First-principles data

Task: estimate the HSE06@PBE result for KSbSe2 (P2/c) (+3% uniaxial strain along [001]).
Answer: theoretical band gap 1.8 eV

Q: What does PBE give for CoFe3B4 (#6) ((010) in-plane biaxial strain of -1.2%)?
A: The theoretical band gap is 0.0 eV.

Task: estimate the PW91 result for Al3As2Sb (P3m1).
Answer: theoretical band gap 0.7 eV

Q: What does HSE06@PBE give for a sheet of Bi2SeTe2 (+2% uniaxial strain in its plane, at right angles to a shortest lattice vector)?
A: The theoretical band gap is 1.4 eV.

Q: What does PBE+D3(BJ) give for Ga4As3P (#215)?
A: The theoretical band gap is 0.6 eV.
In experiments on Ga4As3P (alloy, F-43m), the band gap is 1.72 eV (film, photoluminescence).

Q: What does GW (G0W0 from PBEsol) give for Al2PAs (#115) (+2% axial strain in the [110] direction)?
A: The theoretical band gap is 2.0 eV.

Q: What does PBEsol give for Sr2NbInO6 (#225) (at 3 GPa)?
A: The theoretical band gap is 3.7 eV.

Task: estimate the HSE06 result for ScTlS2 (P63/mmc) (+3.6% shear strain between [0001] and [1-100]).
Answer: theoretical band gap 1.4 eV
Experiment gives unstrained ScTlS2 (P63/mmc) a band gap of 1.51 eV (optical).

Task: estimate the HSE06 result for B3NP2 (#156).
Answer: theoretical band gap 1.3 eV

Q: What does LDA give for TiSi3O8 (#5) (same cell size and shape as GeSi3O8)?
A: The theoretical band gap is 4.2 eV.

Task: estimate the HSE06 result for Zn2STe (#160) (+2.25% axial strain in the [0001] direction).
Answer: theoretical band gap 1.1 eV
Experimentally, unstrained ZnS0.5Te0.5 (alloy) has a band gap of 2.36 eV.

Q: What does PBEsol give for Pt2GaBi (#59)?
A: The theoretical band gap is 0.0 eV.